First-principles data

| Crystal | Symmetry | Case | Functional | Remark | Formation energy from the elements [eV atom⁻¹] | lab value |
|---|---|---|---|---|---|---|
| BiGe₂SbS₅ | - | atomically thin sheet | SCAN | doubtful: it includes the strain energy of another functional's geometry | -0.23 | - |
| V₆Cu₂CO | P4/mmm, no. 123 | - | DFT (PBE) | - | -0.39 | - |
| Zn₃STe₂ | P3m1, no. 156 | - | DFT (PBEsol) | - | -0.48 | - |
| V3Ni | Pm-3n | - | MACE-MPA-0 (machine-learned potential) | - | -0.15 | - |
| B11 TiCu | - | - | r2SCAN meta-GGA | doubtful: it includes the strain energy of another functional's geometry | -0.15 | formation enthalpy -19.2 kJ/mol (powder, high-temperature calorimetry) |
| PdCoOSe | R3m | - | DFT (PBEsol) | - | -0.38 | - |
| GeSiCSn | Cm, no. 8 | - | PET-OMat-S (machine-learned potential) | - | 0.39 | - |
| LaNi2SnSi | I4mm | - | PET-OMat-S (machine-learned potential) | - | -0.63 | - |